DFT results

Measurements on unstrained Ag (Fm-3m) find a volume of 16.87 Å³/atom (diffraction). When metallic silver (Ag) (biaxially strained by -1.5% in the (111) plane) is calculated with PET-MAD-S 1.6 (machine-learned potential), the volume is 17.1 Å³/atom. When Ga4AlP2As3 [R3m] is calculated with DFT (PBEsol) (remark: without LO-TO splitting), the top optical phonon is 414 cm-1.